Computed values

| Compound | Space group | Case | Theory | Remark | Result | experiment |
|---|---|---|---|---|---|---|
| Al3NP2 | P3m1, No. 156 | - | GGA-PBEsol | without LO-TO splitting | top optical phonon 668 cm⁻¹ | - |
| B3 OZn | - | -4.5% uniaxial strain along [111] | MACE-MPA-0+D3(BJ) (machine-learned potential) | - | energy relative to the unstrained cell 12.78 meV/atom; uniaxial stress, positive in tension -6.902 GPa | - |
| ordered AlP0.5Sb0.5 | P-4m2, No. 115 | - | GGA-PBEsol | - | lowest optical phonon at the zone centre (negative if imaginary) 90.38 cm⁻¹; mean lattice thermal conductivity at 300 K 32.30 W/(m K); lattice thermal conductivity across the c axis at 300 K 36.30 W/(m K); lattice thermal conductivity along the c axis at 300 K 24.30 W/(m K); mean lattice thermal conductivity at 300 K with a single isotope of each element 33.08 W/(m K) | - |
| MgGeN2 | P3m1 | - | GGA-PBEsol | without LO-TO splitting | top optical phonon 819 cm⁻¹ | - |
| C4Si3Ti | P-4m2, No. 115 | -1% biaxial strain in the (001) plane | r²SCAN | doubtful | mean electron mass 0.86 electron masses | - |
| MoSiV | F-43m, No. 216 | on the lattice of VCoSi | GGA-PBEsol | doubtful | density of states within about 0.2 eV of the Fermi level 0.750 states/eV per atom | - |
| WC-type NTa | - | +0.75% uniaxial strain along [1-100] | AM05+SOC | - | density of states within about 0.2 eV of the Fermi level 0.027 states/eV per atom | - |
| rutile GeO2 | P42/mnm | at 3 GPa | GGA-PBE | - | mean electron mass 0.21 electron masses | - |
| TaVC2 | P-3m1 | - | r²SCAN | - | calculated band gap 0.00 eV | - |
| HgZnS2 | P3m1 | - | GGA-PBEsol | doubtful | mean lattice thermal conductivity at 300 K 2.027 W/(m K); lattice thermal conductivity across the c axis at 300 K 2.360 W/(m K); lattice thermal conductivity along the c axis at 300 K 1.362 W/(m K); mean lattice thermal conductivity at 300 K with a single isotope of each element 2.066 W/(m K) | - |
| Cr3Si-type Mo3Os | - | - | GGA-PBEsol | - | volume 15.1 Å³ per atom | volume = 15.33 Å³/atom (diffraction) |
| BCr | I4_1/amd, No. 141 | on the lattice of WB | GGA-PBE | - | density of states within about 0.2 eV of the Fermi level 0.849 states/eV per atom | - |
| AlAsB2P2 | I-4m2, No. 119 | +1.5% uniaxial strain along [001] | GGA-PBEsol | - | volume 15.1 Å³ per atom | - |
| AlCuTe2 | I-42d, No. 122 | - | LDA | - | energy of formation -0.30 eV per atom | - |
| VNbC | P3m1 | - | r²SCAN | - | density of states within about 0.2 eV of the Fermi level 0.407 states/eV per atom; mean Fermi velocity 2.624 10⁵ m/s; shear modulus (Hill average) 97.89 GPa; Young's modulus (Hill average) 257.3 GPa; elastic constant C11 428.1 GPa; elastic constant C12 147.3 GPa | - |
| Na | P6_3/mmc, No. 194 | - | GGA-PBEsol | - | elastic Debye temperature 169.7 K | Debye temperature = 159 K (hcp, calorimetric) |
| α-CaF2 | - | - | GGA-PBE | - | mean electron mass 0.55 electron masses | - |
| AlCTi3 | Pm-3m, No. 221 | -1.5% biaxial strain in the (001) plane | optB88-vdW | - | density of states within about 0.2 eV of the Fermi level 0.603 states/eV per atom | - |
| AlB2N2P | I-4m2, No. 119 | - | r2SCAN+rVV10 | - | mean electron mass 0.35 electron masses | - |
| InI | Cmcm | - | PET-OMat-S (machine-learned potential) | - | volume 39.1 Å³ per atom | volume = 37.35 Å³/atom (diffraction) |
| delafossite AlCuO2 | R-3m, No. 166 | - | LDA | - | volume 9.6 Å³ per atom | volume = 10.04 Å³/atom (diffraction) |
| tetragonal O3PbTi | - | +2% biaxial strain in the (001) plane | GGA-PBEsol | - | lattice constant a 3.939 Å; mean distance to the nearest neighbour 2.012 Å; shortest distance from Pb to its first shell of neighbours 2.522 Å; longest distance from Pb to its first shell of neighbours 2.816 Å | unstrained O3PbTi (tetragonal perovskite, P4mm): a = 3.899, c = 4.153 Å (298 K) |
| antifluorite Mg2Sn | Fm-3m, No. 225 | - | PET-MAD-S 1.6 (machine-learned potential) | - | volume 25.6 Å³ per atom | volume = 25.73 Å³/atom (diffraction) |
| rock-salt CsF | Fm-3m | - | r²SCAN | doubtful | mean electron mass 0.41 electron masses | - |